formula & space group & system & experiment & method & remark & calculated electronic band gap [eV] \\
\hline
Ta$_{3}$NbW$_{2}$C$_{6}$ & P$\bar{6}$2m & - & - & LDA & - & 0.00 \\
CdGeHf$_{2}$Cl$_{12}$ & R$\bar{3}$m & - & - & HSE06@PBE & - & 4.65 \\
Al$_{2}$B$_{2}$As$_{3}$Sb & P1 & - & - & PBEsol & - & 0.00 \\
Hf2SSeTe2 & Cm & sheet, 4 layers & - & PBE+D3(BJ) & - & 0.00 \\
GaAl3AsSb3 & R3m & - & - & PBE & doubtful: the gap is so narrow that the bands may be crossed or inverted & 0.10 \\
Pb2AlGa3O8 & P1 & - & - & PBE0@PBE & - & 5.58 \\
Sn$_{3}$SiGe$_{2}$C$_{6}$ & Cm & - & - & HSE06@PBE & - & 1.92 \\
Nb$_{2}$O$_{3}$Se & P3m1 & - & - & PBE+D3(BJ) & - & 0.00 \\
MnP-type PdSi & Pnma & (100) surface, 8.3 Å film & bulk PdSi (B31, Pnma): band gap = 0 eV (a metal, no gap) & rev-vdW-DF2 & - & 0.00 \\
ZrSi$_{2}$ (zirconium disilicide) & Fddd & (110) slab, 11.0 Å thin film & bulk ZrSi2 (Cmcm): band gap = 0 eV (metallic, no gap) & PBEsol & - & 0.00 \\
ScAlN$_{2}$(10$\bar{1}$0) & R$\bar{3}$m & 3.5 Å thin film & - & HSE06 & - & 2.52 \\
TaZrCu(100) & I4mm & 5.8 Å thin film & - & PBEsol & - & 0.00 \\
VMoH(010) & Cm & 4.7 Å thin film & - & PBEsol & - & 0.00 \\
diamond (carbon) & - & (110) slab, hydrogen-terminated film, 5.0 Å thick & bulk C (diamond, Fd-3m): band gap = 5.47 eV & HSE06@PBE & - & 3.19 \\
Zr$_{2}$O$_{2}$TeS & P2$_{1}$ & - & - & r2SCAN & - & 1.94 \\
Sc$_{2}$CS(11$\bar{2}$0) & P3m1 & 5.7 Å thin film & - & HSE03 & - & 1.45 \\
Bi & - & (0001) film, about 8 Å thick, with Sn for the outermost Bi & - & HSE06 & - & 0.00 \\
wurtzite mercury telluride(10$\bar{1}$0) & P6$_{3}$mc & 16.0 Å thin film & bulk HgTe (zincblende, F-43m): band gap = 0.0 eV (298 K, zero-gap, direct) & PBE+D3(BJ) & - & 0.20 \\
B-Ta2O5 & C2/c & - & Ta2O5 (phase not stated): band gap = 3.9 eV & PBEsol & - & 3.14 \\
fcc cobalt(110) & - & 3.7 Å thin film & bulk Co (A1, Fm-3m): band gap = 0 eV (metallic, no gap) & PBEsol & - & 0.00 \\
TiMnIr$_{2}$Br$_{12}$ & C2 & - & - & r2SCAN & - & 0.66 \\
InAl$_{2}$P$_{3}$(100) & Imm2 & 7.9 Å thin film & - & r2SCAN & - & 1.82 \\
Au$_{2}$Cu(0001) & P$\bar{3}$m1 & 19.9 Å thin film & - & WC & - & 0.00 \\
rock-salt yttrium nitride(110) & Fm$\bar{3}$m & 8.6 Å thin film & bulk YN (Fm-3m): band gap = 1.5 eV & PBEsol & - & 0.00 \\